DFT results

hexagonal TiCoGe (space group #189) was studied in DFT-PBEsol, where its lattice parameter a equals 6.088 Å, its cell length c equals 3.719 Å, its crystal density equals 7.488 g cm⁻³ and its ⟨dNN⟩ equals 2.438 Å. In the lab, it shows a = 6.222, c = 3.728 Å (Fe2P type).
monoclinic MoPb₃S₆Se₂ (space group #12) was studied in DFT (r2SCAN), where its density of states within about 0.4 eV of the Fermi energy equals 0.627 states/eV per atom.
Hf3NbZn8 (space group P3m1) was studied in PET-OMat-S (machine-learned potential), where its elastic stiffness coefficient c44 equals 60.90 GPa, its ν (Hill average) equals 0.270, its longitudinal wave speed cL in a polycrystal equals 4.476 km/s, its polycrystalline transverse sound velocity equals 2.512 km/s and its Debye temperature from elastic constants equals 328.9 K.
ZnO (space group P3m1) (+2.4% uniaxial strain along [11-20]) was studied in DFT (r2SCAN), where its lattice parameter a equals 3.221 Å, its cell length c equals 13.06 Å, its crystal density equals 5.660 g cm⁻³, its ⟨dNN⟩ equals 1.979 Å, its shortest center-to-vertex distance in the O coordination polyhedron equals 1.977 Å and its first-shell O bond distance (max.) equals 1.982 Å. In the lab, unstrained ZnO (zincite, P63mc) shows a density of 5.6 g/cm³.
Within DFT (r2SCAN), hexagonal Ir₂Al₃ (space group #194) (at 6 GPa) is found to have a cell volume per atom of 15.8 Å3/atom.
Within SevenNet-l3i5 (machine-learned potential), TiCo6Ge5 (space group Cmmm) (remark: doubtful: it relaxed to a cell whose proportions differ from the given one's by over 8%) is found to have a lowest zone-centre optic mode frequency (negative when imaginary) of 66.52 cm-1.
monoclinic Rb₄ZnCdPbSn (space group #8) was studied in DFT-PBEsol (remark: doubtful: the gap is so narrow that the bands may be inverted), where its electron band mass equals 0.35 m₀.
tetragonal VMoCo₈ (space group #83) was studied in DFT-PBEsol, where its cell volume per atom equals 10.8 Å3/atom.
hexagonal HfCo₃B₂ (space group #191) was studied in optB88-vdW, where its cell volume per atom equals 10.2 Å3/atom. As measured, it has a volume of 10.27 Å³/atom (diffraction).
Within DFT (r2SCAN), tetragonal VWMoMn (space group #131) is found to have a crystal density of 11.55 g cm⁻³ and a ⟨dNN⟩ of 2.621 Å.
Within DFT-PBEsol, CsNa2Bi (space group Pmmn) (on the lattice of RbNa2Bi) is found to have a ⟨dNN⟩ of 3.356 Å and a mean Cs-site bond distance (CN = 16) of 4.217 Å.
monoclinic Au₂CdGeSe₃Te (space group #8) was studied in DFT (r2SCAN), where its mean Au-site bond distance (CN = 4) equals 2.690 Å.
PtNiCu2Al6 (space group P3m1) was studied in AM05, where its density of states within about 0.2 eV of the Fermi energy equals 0.196 states/eV per atom.
Within OFR2, tetragonal Mn₅Fe₂Co₃ (space group #123) (remark: doubtful: it includes the strain energy of another functional's geometry) is found to have an E_f of -0.04 eV/atom.
orthorhombic SiI₃F (space group #62) (at 4.5 GPa) was studied in HSE06+D3(BJ), where its calculated Eg^dir equals 3.652 eV.
Ag4Co3IrTe8 (space group R-3m) was studied in TM, where its density of states within about 0.4 eV of the Fermi energy equals 0.347 states/eV per atom.
Within HSE06+D3, tetragonal xenon tetrafluoride (space group #87) is found to have a lattice parameter a of 5.580 Å, a cell length c of 5.454 Å, a crystal density of 4.054 g cm⁻³, a ⟨dNN⟩ of 1.949 Å, a shortest center-to-vertex distance in the F coordination polyhedron of 1.949 Å and a first-shell F bond distance (max.) of 1.949 Å. When XeF4 (solid, P21/c) is measured, the density is 4.1 g/cm³ (monoclinic).
Mn6SiGeC2 (space group I-42m) (+2% biaxial strain in the (001) plane) was studied in DFT (r2SCAN), where its net magnetic moment μ equals 1.51 μB per atom.
PtCo2PdNi4 (space group Pmmm) was studied in DFT (r2SCAN) (remark: doubtful: the cells may be in different spin or electronic states, so their differences needn't come from the stated change), where its net magnetic moment μ equals 0.95 μB per atom.
Within rev-vdW-DF2, rhombohedral Hf₃VTe₈ (space group #166) is found to have an E_f of -0.64 eV/atom.
Within DFT-PBEsol, X2-scandium oxyorthosilicate (+0.75% biaxial strain in the (001) plane) is found to have a calculated band-gap energy of 4.51 eV.
Within SevenNet-l3i5 (machine-learned potential), rhombohedral Sc₂BiS (space group #166) is found to have a cell volume per atom of 22.3 Å3/atom.
orthorhombic Al₇GaP₂As₆ (space group #25) was studied in SCAN0, where its calculated Eg^dir equals 2.945 eV.
rhombohedral Cd₇ZnS₇Se (space group #160) was studied in SevenNet-l3i5 (machine-learned potential), where its polycrystalline shear modulus in the Voigt-Reuss-Hill approximation equals 15.76 GPa, its VRH Young's modulus equals 43.05 GPa, its elastic stiffness coefficient c11 equals 78.45 GPa, its elastic stiffness coefficient c12 equals 42.57 GPa, its elastic stiffness coefficient c13 equals 38.49 GPa and its elastic stiffness coefficient c33 equals 86.26 GPa.
Within vdW-DF2, cubic InMn₄NiSe₈ (space group #216) (remark: doubtful) is found to have a density of states within about 0.4 eV of the Fermi energy of 0.579 states/eV per atom, a spin polarisation in the vicinity of the Fermi level of 51.70 % and a largest single-site spin moment (m_max) of 3.777 μB.
Within HISS+SOC, rhombohedral Cd₃Mg₂Se₄Te (space group #160) is found to have a cell volume per atom of 28.8 Å3/atom.
wurtzite magnesium telluride was studied in hybrid DFT (HSE06), where its cell volume per atom equals 33.7 Å3/atom. When it is measured, the volume is 33.00 Å³/atom (diffraction).
monoclinic CePd₂Al₃In₅ (space group #8) (+1.5% biaxial strain in the (100) plane) was studied in DFT-PBEsol, where its calculated band-gap energy equals 0.00 eV.
Within PBE+U, orthorhombic GdAu₂ZnAl (space group #67) is found to have a calculated E_CBM − E_VBM over the mesh k-points only (may exceed the true Eg, taken as 0 if below 0.1 eV) of 0.00 eV.
Within evGW0@r2SCAN, dolomite CaMgC₂O₆ (space group #148) is found to have a calculated band-gap energy of 9.18 eV.
trigonal MgZn₅S₄Se₂ (space group #156) (at 1 GPa) was studied in evGW0@PBEsol, where its calculated band-gap energy equals 2.94 eV.
Within DFT-PBEsol, rhombohedral Mg₂ZrTiO₆ (space group #146) (-2.4% biaxial strain in the (11-20) plane) is found to have a cell volume per atom of 10.5 Å3/atom.